Calculations on Pd (palladium) (Fm-3m, cubic) (+2.25% biaxial strain in the (001) plane, other dimensions held) with DFT-PBEsol yield a mean NN distance of 2.771 Å, a min. Pd–1NN distance of 2.771 Å and a largest Pd–ligand distance in the first coordination shell of 2.801 Å.
Calculations on BeTe (beryllium telluride) (F-43m, cubic) (at 6 GPa) with DFT-PBEsol yield a volume of 20.3 Å^3/atom.
With GW (G₀W₀@PBEsol), we obtain for rocksalt cesium chloride a calculated direct gap E$_{g}$,dir of 7.585 eV. In the lab, CsCl (CsCl type, Pm-3m) shows a band gap of 8.3 eV (mostly low-temperature values).
Calculations on N$_{2}$Rb (I4/mmm, tetragonal) with DFT (r2SCAN) yield an electronic density of states near the Fermi level (within about 0.2 eV) of 0.632 states/eV per atom, a mean magnitude of the group velocity on the Fermi surface of 3.445 10⁵ m/s, a directionally averaged bare plasma frequency of 3.459 eV, a ħω_p,ab of 2.942 eV, a bare c-axis plasma frequency ω$_{p}$,c of 4.311 eV and a directionally averaged resistivity–mean free path product of 16.67 10⁻¹⁶ Ω m².
With DFT-PBEsol, we obtain for pyrite-type copper diselenide a B$_{0}$ of 79 GPa.
With DFT-PBEsol, we obtain for hexagonal lithium phosphide (+2% biaxial strain in the (11-20) plane) (remark: doubtful) a volume of 14.8 Å^3/atom. Experiment gives unstrained Li3P (P63/mmc) a volume of 14.63 Å³/atom (167 K, diffraction).
With DFT-PBEsol, we obtain for zincblende cadmium selenide (F-43m, cubic) (at 2 GPa) a shear modulus (VRH average) of 14.05 GPa, a modulus of elasticity (Hill average) of 39.16 GPa, an elastic constant C$_{11}$ of 71.52 GPa, an elastic constant C$_{12}$ of 56.23 GPa and an elastic constant C$_{44}$ of 21.09 GPa. As measured, CdSe (F-43m) has a Young's modulus of 53 GPa (film, on GaSb (211)B substrate, nanoindentation). As measured, CdSe (P63mc) at ambient pressure has a shear modulus of 15.3 GPa.
With MACE-MPA-0 (machine-learned potential), we obtain for ordered Ta$_{0.5}$Nb$_{0.5}$C (P-3m1, trigonal) a shear modulus (VRH average) of 148.4 GPa, a modulus of elasticity (Hill average) of 386.5 GPa, an elastic constant C$_{11}$ of 490.4 GPa, an elastic constant C$_{12}$ of 198.1 GPa, an elastic constant C$_{13}$ of 241.4 GPa and an elastic constant C$_{33}$ of 622.8 GPa.
With DFT-PBE, we obtain for rocksalt scandium arsenide (Fm-3m, cubic) (+2.4% biaxial strain in the (001) plane) a volume of 21.5 Å^3/atom. As measured, unstrained ScAs (Fm-3m) has a volume of 20.39 Å³/atom (diffraction).
With DFT-PBE, we obtain for SiC (silicon carbide) (Imm2, orthorhombic) a formation energy per atom of 0.21 eV/atom. Experiment gives SiC (cubic, beta, F-43m) a formation enthalpy of -0.338 eV/atom (298.15 K).
Calculations on cubic zinc sulfide (+1.6% biaxial strain in the (001) plane) with DFT-PBEsol yield an isotropic aggregate V$_{P}$ of 5.398 km s⁻¹, a speed of sound (shear waves, polycrystal) of 2.872 km s⁻¹ and a Debye temperature derived from elastic moduli of 355.6 K. In the lab, unstrained ZnS (F-43m) shows a transverse speed of sound of 2.78 km/s (from the shear modulus and density). In the lab, unstrained ZnS (cubic, F-43m) shows a Debye temperature of 315 K (300 K). In the lab, unstrained ZnS (sphalerite, F-43m) shows a longitudinal speed of sound of 5.38 km/s (isotropic polycrystal average).
Calculations on hawleyite (cadmium sulfide) with PET-OMAD-S (machine-learned potential) yield a B$_{0}$ of 60 GPa. In the lab, CdS (P63mc) shows a bulk modulus of 61.5 GPa.